Task: estimate the PBEsol+SOC result for Sc2TiZnN [P4/mmm].
Answer: near-Fermi-level density of states (DOS, window half-width ≈ 0.2 eV) 0.507 states/eV per atom

Q: What does DFT-r2SCAN give for BaMgPd2Zn2 [P-3m1] ((11-20) in-plane biaxial strain of +1%)?
A: The near-Fermi-level density of states (DOS, window half-width ≈ 0.2 eV) is 0.401 states/eV per atom, the strain energy per atom is 0.775 meV atom⁻¹ and the mean in-plane stress (negative in compression) is 0.667 GPa.

Task: estimate the r²SCAN+SOC result for LaRu2Ga2 [I4/mmm].
Answer: near-Fermi-level density of states (DOS, window half-width ≈ 0.2 eV) 0.708 states/eV per atom

Q: What does AM05 give for Ag2HgSiO4 [I-42m]?
A: The near-Fermi-level density of states (DOS, window half-width ≈ 0.2 eV) is 0.314 states/eV per atom.

Task: estimate the DFT-HSE06 result for Si3CSn2 [Imm2] ((100) in-plane biaxial strain of +1.5%).
Answer: near-Fermi-level density of states (DOS, window half-width ≈ 0.2 eV) 0.087 states/eV per atom, strain energy per atom 5.446 meV atom⁻¹ and mean in-plane stress (negative in compression) 2.778 GPa

Q: What does HSE12 give for SrMgSn3 [I-4m2]?
A: The near-Fermi-level density of states (DOS, window half-width ≈ 0.2 eV) is 0.360 states/eV per atom, the C11 is 41.84 GPa, the C12 is 31.99 GPa, the C13 is 38.49 GPa, the C33 is 64.80 GPa and the C44 is -0.74 GPa.

Task: estimate the DFT-PBEsol result for NiSi2 (nickel disilicide) [Fm-3m].
Answer: near-Fermi-level density of states (DOS, window half-width ≈ 0.2 eV) 0.295 states/eV per atom, mean Fermi velocity ⟨vF⟩ 6.591 10⁵ m/s, polarization-averaged intraband plasma energy 5.545 eV and direction-averaged ρλ 12.84 10⁻¹⁶ Ω m²
In experiments on NiSi2 (Fm-3m), the plasma energy is 4.6 eV.

Q: What does HSEsol give for β1-divanadium hydride?
A: The near-Fermi-level density of states (DOS, window half-width ≈ 0.2 eV) is 0.452 states/eV per atom and the mean Fermi velocity ⟨vF⟩ is 5.106 10⁵ m/s.

Task: estimate the DFT-r2SCAN result for Hf2Au3 [P4/nmm] (on the lattice of Ti2Au3).
Answer: near-Fermi-level density of states (DOS, window half-width ≈ 0.2 eV) 0.303 states/eV per atom

Q: What does DFT-HSE06 give for Ir3Ga2B [Pmm2]?
A: The near-Fermi-level density of states (DOS, window half-width ≈ 0.2 eV) is 0.195 states/eV per atom.

Task: estimate the OFR2 result for Ni2AuCd [P4/mmm] (remark: doubtful: the average over energy may be far from the value at the Fermi level itself, and can even change the other way).
Answer: near-Fermi-level density of states (DOS, window half-width ≈ 0.2 eV) 0.950 states/eV per atom

Task: estimate the WC result for WGe2 (tungsten digermanide) [I4/mmm] (under uniaxial strain of -0.75% in the [100] direction).
Answer: near-Fermi-level density of states (DOS, window half-width ≈ 0.2 eV) 0.285 states/eV per atom and mean Fermi velocity ⟨vF⟩ 4.539 10⁵ m/s